First-principles data

DFT (r2SCAN) predicts that TiGeO4 (space group I41/a) (remark: doubtful: it includes the strain energy of another functional's geometry) has an energy of formation of -2.47 eV/atom.
DFT (PBE) gives YScAl4N6 (space group Cm) an energy of formation of -1.19 eV/atom.
DFT (r2SCAN) predicts that RhTaO₄ (space group No. 109) has an energy of formation of -2.21 eV/atom.
DFT (PBE) predicts that GaBP₂ (space group No. 156) has an energy of formation of -0.14 eV/atom.
DFT (PBE) predicts that WMo2S3Se3 (space group Cm) (remark: doubtful: it includes the strain energy of another functional's geometry) has an energy of formation of -0.75 eV/atom.
WC predicts that α-CsSnI₃ (remark: doubtful: it includes the strain energy of another functional's geometry) has an energy of formation of -1.10 eV/atom.
PET-OMat-S (machine-learned potential) gives GeS₂-II an energy of formation of -0.33 eV/atom. Experimentally, GeS2 (phase not stated) has a formation enthalpy of -125.4 kJ/mol (298 K).
PET-OMAD-S+D3(BJ) (machine-learned potential) predicts that TlGaGe₂Te₂ (space group No. 160) has an energy of formation of -0.04 eV/atom.
DFT (PBE) predicts that FeCoNi (space group No. 44) (remark: doubtful: it includes the strain energy of another functional's geometry) has an energy of formation of 0.02 eV/atom.
DFT (PBE) gives Sc₂TiSiO₇ (space group No. 8) an energy of formation of -3.23 eV/atom.
DFT (PBE) predicts that CuCrAsBr (space group No. 160) has an energy of formation of -0.01 eV/atom.
DFT (PBEsol) predicts that SiGeC₂ (space group No. 157) has an energy of formation of 0.28 eV/atom.
DFT-LDA gives β-Ga₂O₃ (remark: doubtful: it includes the strain energy of another functional's geometry) an energy of formation of -2.14 eV/atom. In the lab, it shows a formation enthalpy of -1089.1 kJ/mol (β, monoclinic).
DFT-LDA gives HfNbC₂ (space group No. 59) (remark: doubtful: it includes the strain energy of another functional's geometry) an energy of formation of -0.83 eV/atom.
PET-OMat-S (machine-learned potential) predicts that an isolated sheet of 3R-MoTe₂ (1 layer) (remark: doubtful: it includes the strain energy of another functional's geometry) has an energy of formation of -0.28 eV/atom.
DFT (PBEsol) predicts that CuZr2 (space group I4/mmm) has an energy of formation of -0.14 eV/atom. As measured, it has a formation enthalpy of -32.85 kJ/mol (high-temperature calorimetry).
MACE-MPA-0 (machine-learned potential) gives Mg5ZnO6 (space group P31m) an energy of formation of -2.57 eV/atom.
DFT (PBE) predicts that Mo₂WO₉ (space group No. 65) has an energy of formation of -1.94 eV/atom.
DFT (PBEsol) predicts that CdZn₃O₄ (space group No. 38) has an energy of formation of -1.32 eV/atom.
DFT (PBE) gives GeSi₂N₄ (space group No. 11) (remark: doubtful: it includes the strain energy of another functional's geometry) an energy of formation of -0.73 eV/atom.
DFT (PBE) gives Ni₃Cu₃Sn₂ (space group No. 187) an energy of formation of -0.04 eV/atom.
rev-vdW-DF2 gives an isolated sheet of MoWTe₄ (space group No. 12) (1 layer) an energy of formation of -0.07 eV/atom.
DFT-LDA predicts that monoclinic CoGe (space group C2/m) has an energy of formation of -0.33 eV/atom.
MACE-MPA-0 (machine-learned potential) predicts that Fe5Co2MnPtNi (space group Pm) has an energy of formation of 0.00 eV/atom.